Calculated properties

Crystal, Symmetry, System, Method, Remark, Result, lab value
Ta₃W₂Mo₃, R3̄m, -, HISS, -, electronic DOS in a window of about ±0.4 eV centered on the Fermi energy 0.485 states/eV per atom, -
Sr2Nb2O7, Cmcm, -, DFT (PBEsol), -, average volume per atom 13.8 A^3/atom, Sr2Nb2O7 (Cmc21): volume = 13.58 Å³/atom (diffraction)
Cd₂ZnSe₃, P31m, -, DSH, -, computed width of the largest electronic gap close to EF 2.259 eV; computed HOMO-LUMO gap 2.259 eV, "Cd2ZnSe3 (alloy, P63mc): band gap = 1.99 eV (295 K, photoluminescence)"
Cr₅Al₆, Immm, -, mBEEF, not the ground state, computed band gap 0.00 eV, -
Sc₂PdAg, Fm3̄m, "neutral silver monovacancy (V_Ag), 32-atom cell, from the pure elements", DFT (r2SCAN), -, E_f 0.98 eV, -
CoRh₂SeS₃, R3̄m, -, DFT (r2SCAN), -, computed band gap 0.00 eV, -
YFeB, P4/nmm, -, hybrid DFT (HSE06), -, total magnetic moment per atom 0.57 μB per atom, -
CuNiCo₆Al₄, I4/mmm, -, DFT (r2SCAN), doubtful, E_f -0.24 eV atom⁻¹, -
LaAuAgGe₂(100) surface, I4̄m2, 6.5 Å film, HISS, -, electronic DOS in a window of about ±0.2 eV centered on the Fermi energy 0.339 states/eV per atom, -
SrCuSn₂(001) surface, Cmcm, 9.0 Å film, HSEsol, -, electronic DOS in a window of about ±0.2 eV centered on the Fermi energy 0.371 states/eV per atom, -
Mg₃Sc₄Rh(110) surface, P4/mmm, 6.9 Å film, hybrid DFT (HSE06), doubtful: it includes the strain energy of another functional's geometry, E_surf 1.17 J/m^2, -
Ca₃Mg₇In₄, P1̄, "neutral hydrogen in an interstitial position (Hᵢ), 28-atom cell, from the pure elements", DFT (PBEsol), -, E_f 0.04 eV, -
Nb₇B₆S, C2, middle pair, r²SCAN+SOC, -, electronic DOS in a window of about ±0.4 eV centered on the Fermi energy 0.366 states/eV per atom, -
HfZr2Cu, P4/mmm, "(110) surface, 11.1 Å film", DFT (r2SCAN), -, average nearest-neighbor distance 2.813 Å; slab thickness between the outermost nuclei 8.924 Å; shortest interatomic distance 2.708 Å, -
ordered Ba₀.₅Sr₀.₅, Fd3̄m, -, MACE-MPA-0 (machine-learned potential), -, average volume per atom 58.4 A^3/atom, -
La2SbSe, R-3m, "(11-20) surface, 4.4 Å film", DFT (PBEsol), doubtful, electronic DOS in a window of about ±0.2 eV centered on the Fermi energy 0.706 states/eV per atom, -